First-principles data

[DFT (PBE)] hexagonal CsZnP (P6_3/mmc, No. 194): ρ_calc = 4.37 g cm⁻³, signed distance to the hull of all other phases (positive above) = -58 meV atom⁻¹, crystal binding energy relative to isolated atoms = 2.18 eV atom⁻¹
[r2SCAN meta-GGA] cubic Nb4H5 (P-43m, No. 215): formation energy from the elements = -0.17 eV atom⁻¹
[HSE06 hybrid DFT] rhombohedral GeAs2Te4 (R-3m, No. 166): theoretical energy gap = 0.57 eV
[r2SCAN meta-GGA] fergusonite LaNbO4: shear modulus = 39 GPa, elastic modulus = 104 GPa
[r2SCAN+rVV10] Cu(OH)Cl (P21/c): spin polarisation of the current along its most favourable direction = 0.0 %, largest altermagnetic band splitting = 0.00 eV, average altermagnetic spin splitting = 0.000 eV, energy by which the lowest altermagnetic ordering is favored over its best non-AM competitor = -2.1 meV per magnetic atom
[r2SCAN+U+rVV10] HgV2I4 (Fd-3m): ρ_calc = 5.26 g cm⁻³
[r2SCAN meta-GGA] half-Heusler HfRhSb: net magnetic moment μ = 0.00 μB/atom
[DFT (PBE)] orthorhombic GdTeS (Cmce, No. 64): ρ_calc = 6.29 g cm⁻³, signed distance to the hull of all other phases (positive above) = 54 meV atom⁻¹, crystal binding energy relative to isolated atoms = 4.59 eV atom⁻¹
[r2SCAN meta-GGA] W2Ni6Be3 (I4/mmm): net magnetic moment μ = 0.00 μB/atom
[r2SCAN meta-GGA] KFeS2 (I-42d): largest atomic magnetic moment = 3.39 μ_B, volume magnetization μ0M = 0.00 T, min(E_non-FM) − EFM = -519 meV per magnetic atom [experimental value: KFeS2 (phase not stated): ordered moment = 2.37 μB (single crystal, for Fe, 77 K, neutron diffraction)]
[r2SCAN meta-GGA] Ti2Rh4Sn3 (R-3m): formation energy from the elements = -0.65 eV atom⁻¹
[r2SCAN meta-GGA] trigonal Sr2Ni3Sb2O12 (P312, No. 149): ρ_calc = 5.07 g cm⁻³, crystal binding energy relative to isolated atoms = 4.71 eV atom⁻¹
[r2SCAN meta-GGA] A-site-ordered perovskite BaLaCo2O6: mean atomic volume = 11.6 Å^3/atom
[r2SCAN meta-GGA] monoclinic Li10Cu2BN5 (C2/m, No. 12): ρ_calc = 2.08 g cm⁻³, signed distance to the hull of all other phases (positive above) = 107 meV atom⁻¹, crystal binding energy relative to isolated atoms = 3.47 eV atom⁻¹
[PBEsol against the same structure] alpha-PtO2 (P-3m1), compare: structure: PBEsol energy relative to the lower-energy structure in its trial report = 41 meV atom⁻¹
[DFT (PBE)] hexagonal K2MgSn (P6_3/mmc, No. 194): mean atomic volume = 37.9 Å^3/atom
[r2SCAN meta-GGA] double perovskite Sr2LuBiO6: ρ_calc = 7.50 g cm⁻³, signed distance to the hull of all other phases (positive above) = -55 meV atom⁻¹, crystal binding energy relative to isolated atoms = 5.40 eV atom⁻¹
[r2SCAN meta-GGA] Ba2ZnWO6 (R-3m): ρ_calc = 7.39 g cm⁻³, signed distance to the hull of all other phases (positive above) = 29 meV atom⁻¹, crystal binding energy relative to isolated atoms = 5.73 eV atom⁻¹
[r2SCAN meta-GGA] NaCuO2 (R-3m): net magnetic moment μ = 0.00 μB/atom
[r2SCAN meta-GGA] Cu2GeSe3 (P3): mean atomic volume = 21.9 Å^3/atom [experimental value: Cu2GeSe3 (Cc): volume = 21.48 Å³/atom (293 K, diffraction)]
[r2SCAN meta-GGA] monoclinic K4MnN3 (C2/m, No. 12): ρ_calc = 2.01 g cm⁻³, signed distance to the hull of all other phases (positive above) = 13 meV atom⁻¹, crystal binding energy relative to isolated atoms = 2.88 eV atom⁻¹, Fermi-level density of states = 0.10 per eV per atom
[r2SCAN+rVV10] tetragonal K3Be2P2F (I4/mmm, No. 139): net magnetic moment μ = 0.00 μB/atom
[r2SCAN+rVV10] tetragonal Cs2TaOI5 (I4mm, No. 107): net magnetic moment μ = 0.00 μB/atom
[r2SCAN+rVV10 with independent particles and HSE06's gap, at long wavelengths] KAg2BS3 (Pmmn), gap: HSE06, wavelength: 589, thickness: 500: static refractive index in the independent-particle approximation = 2.28, Δn(ω→0) in the IPA = 0.322
[r2SCAN meta-GGA] cubic RuPdAl2 (Fm-3m, No. 225): net magnetic moment μ = 0.00 μB/atom
[r2SCAN meta-GGA] tetragonal GdRe4Si2 (P4_2/mnm, No. 136) (remark: the magnetic order is undecided): net magnetic moment μ = 0.00 μB/atom
[r2SCAN meta-GGA] orthorhombic MnCN2 (Pnnm, No. 58): signed distance to the hull of all other phases (positive above) = 56 meV atom⁻¹
[r2SCAN meta-GGA] trirutile Fe2TeO6: ρ_calc = 5.75 g cm⁻³, signed distance to the hull of all other phases (positive above) = -74 meV atom⁻¹, crystal binding energy relative to isolated atoms = 4.61 eV atom⁻¹
[r2SCAN meta-GGA] tetragonal BeCN2 (I-4m2, No. 119): formation energy from the elements = -0.54 eV atom⁻¹
[r2SCAN meta-GGA] hexagonal YRhB (P6_3/mmc, No. 194): ρ_calc = 6.91 g cm⁻³, crystal binding energy relative to isolated atoms = 5.92 eV atom⁻¹, Fermi-level density of states = 0.58 per eV per atom
[r2SCAN meta-GGA] orthorhombic Na2PtGe (Cmcm, No. 63): net magnetic moment μ = 0.00 μB/atom
[HSE06 hybrid DFT] tetragonal RbNaS (P4/nmm, No. 129): theoretical min. direct gap = 3.55 eV